DFT results

PET-MAD-S 1.6+D3(BJ) (machine-learned potential) run on Pt₂Zr₂HfSe₁₀ [C2/m, monoclinic] finished: bulk modulus K = 32 GPa
r²SCAN run on Mn2TiS4 [C2/m] (remark: doubtful) finished: bulk modulus K = 60 GPa
PBEsol run on Ga₂In₂PdSr [Cmc2₁, orthorhombic] finished: bulk modulus K = 59 GPa
PET-OMAD-S (machine-learned potential) run on SnCd₂GePSb₃ [P1, triclinic] finished: bulk modulus K = 48 GPa
HSE06 run on PbMg₂SiP₄ [I4̄, tetragonal] finished: bulk modulus K = 67 GPa
PET-MAD-S 1.6 (machine-learned potential) run on TaHf₂Mg₃N₆ [C2/m, monoclinic] finished: bulk modulus K = 198 GPa
HSE06 run on Ga₆Pd₄Ca [P6̄m2, hexagonal] finished: bulk modulus K = 104 GPa
PBEsol run on yttrium disulfide [P1̄, triclinic] finished: bulk modulus K = 77 GPa
r²SCAN run on Sc₆Te₃S₂ [C2, monoclinic] finished: bulk modulus K = 66 GPa
LDA run on H₂HgNBr [Pmma, orthorhombic] finished: bulk modulus K = 47 GPa
PET-MAD-S 1.6 (machine-learned potential) run on Cs₂Po₅ [C2/m, monoclinic] finished: bulk modulus K = 19 GPa
r²SCAN run on AlCuSeS [Cc, monoclinic] finished: bulk modulus K = 79 GPa
PET-MAD-S 1.6 (machine-learned potential) run on Ga₃HgAgBa [P6₃/mmc, hexagonal] finished: bulk modulus K = 51 GPa
rVV10 run on gallium monoselenide [Cm, monoclinic] finished: bulk modulus K = 31 GPa; vs measured: GaSe (P-6m2): bulk modulus 28.6 GPa (the Reuss average, which is a lower bound, from measured elastic constants)
r²SCAN run on gold finished: bulk modulus K = 154 GPa; vs measured: bulk modulus 173.2 GPa (298 K, isothermal)
r²SCAN run on Pb₃SnAu₂Sr₃ [Cm, monoclinic] finished: bulk modulus K = 41 GPa
PBEsol run on Co₃Pt [Fmmm, orthorhombic] finished: bulk modulus K = 244 GPa
MACE-MPA-0 (machine-learned potential) run on PtPdSi₂ [Pmn2₁, orthorhombic] finished: bulk modulus K = 165 GPa
SevenNet-l3i5 (machine-learned potential) run on Co2Cu5Al5 [P3m1] finished: bulk modulus K = 136 GPa
PET-OMAD-S (machine-learned potential) run on Ga₂PSb [Pmn2₁, orthorhombic] finished: bulk modulus K = 61 GPa
PET-OMat-S (machine-learned potential) run on Ni₂RhTe₆ [P3̄1m, trigonal] finished: bulk modulus K = 48 GPa
PBEsol run on Ni₅Ru₄V₄ [I4/m, tetragonal] finished: bulk modulus K = 251 GPa
PBEsol run on NaKC₂ [Pnma, orthorhombic] finished: bulk modulus K = 28 GPa
PET-OMat-S (machine-learned potential) run on Ga₃NiMg₂ [Cmcm, orthorhombic] finished: bulk modulus K = 73 GPa